First-principles data

formula & symmetry & system & functional & remark & result & measured \\
\hline
hexagonal Cs3 F8 V1 & P63mc, No. 186 & - & Boltzmann equation in r2SCAN+U & - & mean width of the phonons, as a share of their frequency, at 300 K by the Boltzmann equation in r2SCAN+U 30.31 % & - \\
hR24-WB3 & R-3m & - & r2SCAN & - & calculated band gap 0.00 eV & - \\
trigonal In1 S3 Si1 & P-31m, No. 162 & - & HSE06 & - & static dielectric constant 9.5 & - \\
AlNbO4 & P2/c & - & r2SCAN & - & shear modulus 95 GPa; Young's modulus 248 GPa & - \\
orthorhombic ordered Mg0.75Zn0.25Se & Pmn21, No. 31 & temperature: 300 & Boltzmann equation in r2SCAN+rVV10 & - & mean lattice thermal conductivity in r2SCAN with dispersion forces at 300 K 11.91 W/(m K); lattice thermal conductivity in its worst direction at 300 K by the Boltzmann equation in r2SCAN 11.52 W/(m K); ratio of the best direction's lattice thermal conductivity to the worst's at 300 K by the Boltzmann equation in r2SCAN 1.07; mean width of the phonons, as a share of their frequency, at 300 K by the Boltzmann equation in r2SCAN 0.81 %; share of the lattice thermal conductivity that is tunnelling between modes at 300 K by the Boltzmann equation in r2SCAN 1.07 % & - \\
NbCl4 & C2/m & - & r2SCAN+rVV10 & - & lattice thermal conductivity in its best direction at 300 K by the Boltzmann equation in r2SCAN 6.68 W/(m K) & - \\
tetragonal Hg2 Se4 Sn1 & I-4, No. 82 & - & r2SCAN+rVV10 & - & density 7.05 g/cm³; energy above competing phases 12 meV/atom; cohesive energy 2.57 eV/atom & density 7.03 g/cm³ (thiogallate (defect chalcopyrite), directly measured density) \\
tetragonal ordered Mg0.6Hg0.4Se & I-4m2, No. 119 & (1 0 1) face & r2SCAN & - & surface energy 0.44 J/m2 & - \\
monoclinic C2 Dy1 K1 O6 & C2/c, No. 15 & - & r2SCAN+rVV10 & 4f moments left out & magnetic moment 0.00 μB/atom & - \\
tetragonal Ba1 P2 Sn2 & P42mc, No. 105 & carriers: holes & HSE06 & - & least vertical distance from the holes' band to the next, near its edge, in HSE06 0.18 eV & - \\
tetragonal P4 Sc5 Se1 & I4/m, No. 87 & - & r2SCAN & - & magnetic moment 0.00 μB/atom & - \\
Dy2CO & C2/c & - & r2SCAN & - & volume 15.2 Å³/atom & - \\
monoclinic Cu2 Se2 Si1 Te2 Zn1 & C2, No. 5 & - & r2SCAN & - & volume 23.8 Å³/atom & - \\
Ga3SiCN3 & Pmn21 & - & r2SCAN & - & calculated band gap 2.70 eV & - \\
hexagonal Ba1 Li1 Sb1 & P63/mmc, No. 194 & - & r2SCAN & - & lattice thermal conductivity along a at 300 K by the Boltzmann equation in r2SCAN 3.67 W/(m K); lattice thermal conductivity along b at 300 K by the Boltzmann equation in r2SCAN 3.67 W/(m K); lattice thermal conductivity along c at 300 K by the Boltzmann equation in r2SCAN 3.15 W/(m K); free path beyond which half of the heat is carried at 300 K by the Boltzmann equation in r2SCAN 24.8 nm; mean lattice thermal conductivity with one isotope of each element at 300 K by the Boltzmann equation in r2SCAN 3.59 W/(m K); share of the heat-carrying phonons' scattering that is by four-phonon collisions at 300 K by the Boltzmann equation in r2SCAN 26.3 % & - \\
BiNbO4 & P-1 & - & r2SCAN & - & formation energy -2.30 eV/atom & - \\
LiCrMo2O8 & P-1 & - & derived from Berry phases for the Born charges (r2SCAN+U) & - & largest principal Born charge of Mo 6.02 e & - \\
NbBO4 & I41/amd & - & r2SCAN+rVV10 & - & volume 8.8 Å³/atom & volume 8.81 Å³/atom (diffraction) \\
monoclinic Ac1 Se3 Si1 & P21/c, No. 14 & - & r2SCAN, of the electrons alone, at long wavelengths & - & birefringence 0.029; refractive index 2.519 & - \\
tetragonal Al8 Co1 Zr2 & P4/mmm, No. 123 & - & r2SCAN & - & shear modulus 82 GPa; Young's modulus 200 GPa & - \\
monoclinic As4 Te1 Th5 & C2/m, No. 12 & - & r2SCAN+rVV10 & - & plasma frequency along a 3.69 eV; plasma frequency along b 4.01 eV; plasma frequency along c 3.92 eV; highest plasma frequency of any direction 4.02 eV & - \\
monoclinic Fe1 Sc2 Si2 & C2/m, No. 12 & - & r2SCAN & - & magnetic moment 0.00 μB/atom & - \\
beta-Ga2O3 & C2/m & (100) surface & r2SCAN & - & ionization potential 7.31 eV & - \\
rhombohedral Al2 As2 Ca1 & R-3m, No. 166 & - & r2SCAN & - & lattice thermal conductivity along a at 300 K by the Boltzmann equation in r2SCAN 14.77 W/(m K); lattice thermal conductivity along b at 300 K by the Boltzmann equation in r2SCAN 14.77 W/(m K); lattice thermal conductivity along c at 300 K by the Boltzmann equation in r2SCAN 12.48 W/(m K); free path beyond which half of the heat is carried at 300 K by the Boltzmann equation in r2SCAN 43.4 nm; mean lattice thermal conductivity with one isotope of each element at 300 K by the Boltzmann equation in r2SCAN 14.09 W/(m K); share of the heat-carrying phonons' scattering that is by four-phonon collisions at 300 K by the Boltzmann equation in r2SCAN 7.9 % & - \\
tetragonal Ge2 Os2 Th1 & I4/mmm, No. 139 & (1 0 5) face & r2SCAN+rVV10 & - & work function 3.99 eV & - \\
monoclinic Cd2 K3 O6 Sb1 & C2/m, No. 12 & - & r2SCAN & - & density 5.28 g/cm³; energy above competing phases -38 meV/atom; cohesive energy 3.62 eV/atom & - \\
spinel Ni2GeO4 & - & - & r2SCAN+U & - & free path beyond which half of the heat is carried at 300 K by the Boltzmann equation in r2SCAN+U 183.3 nm; share of the heat-carrying phonons' scattering that is by four-phonon collisions at 300 K by the Boltzmann equation in r2SCAN+U 2.9 % & - \\
monoclinic Ga2 Mg7 Pd2 & C2/m, No. 12 & (3 1 -1) face & r2SCAN & - & work function 3.88 eV & - \\
kesterite Cu2BeSnSe4 & - & - & r2SCAN & - & formation energy -0.48 eV/atom & - \\
Ba6Sr2Ni & Fm-3m & (110) surface & r2SCAN & - & surface energy 0.33 J/m2 & - \\
trigonal Mg2 N2 Zr1 & P-3m1, No. 164 & - & r2SCAN with the coupling to phonons & - & Sommerfeld coefficient γ in r2SCAN, with any correction for spin-orbit coupling 3.63 mJ/(mol K²) & - \\
n = 3 Ruddlesden–Popper Sr4Ti3O10 & - & - & r2SCAN & - & bulk modulus 163 GPa & - \\